Calculations on Pd6Au3Te (space group P21/m, #11) with r2SCAN meta-GGA yield a K_0 of 153 GPa.
With r2SCAN meta-GGA, we obtain for Pd2Bi (space group I4/mmm, #139) a K_0 of 123 GPa.
With r2SCAN meta-GGA, we obtain for LaCoRuGe2 (space group I-4m2, #119) a K_0 of 120 GPa.
With r2SCAN meta-GGA, we obtain for Ag3SnP7 (space group P21/m, #11) a K_0 of 73 GPa.
With GGA-PBEsol, we obtain for Sc3ZrN4 (space group Cmmm, #65) a K_0 of 228 GPa.
Calculations on MnCo2Ga8 (space group I4/mmm, #139) with r2SCAN meta-GGA yield a K_0 of 102 GPa.
With r2SCAN meta-GGA, we obtain for Pt3Cu3Al2 (space group Pmmm) a K_0 of 199 GPa.
With r2SCAN meta-GGA, we obtain for CoCu (space group R-3m) a K_0 of 189 GPa.
Calculations on FeMo7(P2O7)8 (space group P-1, #2) with r2SCAN+U yield a K_0 of 61 GPa.
With r2SCAN+rVV10, we obtain for Y4Sb3Se (space group Cmmm, #65) a K_0 of 69 GPa.
Calculations on Ba2BiGa11O20 (space group Cm, #8) with r2SCAN meta-GGA yield a K_0 of 99 GPa.
With r2SCAN meta-GGA, we obtain for Sc8RuCu2 (space group C2/m, #12) a K_0 of 80 GPa.
Calculations on 3R-moly disulfide with r2SCAN+rVV10 yield a K_0 of 58 GPa. Measurements on it find a bulk modulus of 49 GPa (3-layer polytype, powder, 300 K, synchrotron X-ray diffraction).
Calculations on CaSc2O4 (space group Pnma) with r2SCAN+rVV10 yield a K_0 of 161 GPa.
With r2SCAN meta-GGA, we obtain for dirhodium trioxide(II) a K_0 of 263 GPa.
Calculations on Fe2CoAl (space group P4/nmm, #129) with r2SCAN meta-GGA yield a K_0 of 164 GPa.
With r2SCAN meta-GGA, we obtain for HfW2O8 (space group P213) a K_0 of 102 GPa. Experimentally, it has a bulk modulus of 69 GPa (α, 298 K).
With r2SCAN+rVV10, we obtain for Ga3GeAs4 (space group I-42m, #121) a K_0 of 62 GPa.
With r2SCAN+rVV10, we obtain for C40 NbSi2 (space group P6222) a K_0 of 187 GPa. In experiments on it, the bulk modulus is 191.5 GPa (single crystal, resonant ultrasound spectroscopy).
With r2SCAN+D4, we obtain for AgP3Se6 (space group C2, #5) a K_0 of 23 GPa.
Calculations on Ag16PtIn15Te24Se8 (space group P1, #1) with r2SCAN+rVV10 yield a K_0 of 47 GPa.
With r2SCAN meta-GGA, we obtain for SrMg2Ag (space group Cmcm, #63) a K_0 of 33 GPa.
With r2SCAN+rVV10, we obtain for Sr4MoO6 (space group R-3c, #167) a K_0 of 107 GPa.
Calculations on Li2Sr2HfSe5 (space group C2/m, #12) with r2SCAN meta-GGA yield a K_0 of 43 GPa.
With r2SCAN+U, we obtain for PdTi2O6 (space group P42/mnm, #136) a K_0 of 232 GPa.
With r2SCAN meta-GGA, we obtain for YIn3S6 (space group R3) a K_0 of 80 GPa.
Calculations on Ga7AlBi8 (space group F-43m) with GGA-PBEsol yield a K_0 of 42 GPa.
With r2SCAN+rVV10, we obtain for ErAsSe (space group Pnma, #62) a K_0 of 87 GPa.
Calculations on La2SnI8 (space group C2/m, #12) with r2SCAN+rVV10 yield a K_0 of 17 GPa.
Calculations on Ag16Hg7PdGe8S32 (space group P1, #1) with r2SCAN meta-GGA yield a K_0 of 57 GPa.
Calculations on ScNi4P3 (space group Amm2, #38) with r2SCAN meta-GGA yield a K_0 of 163 GPa.
Calculations on Co7PdSi16 (space group Fm-3m, #225) with r2SCAN meta-GGA yield a K_0 of 193 GPa.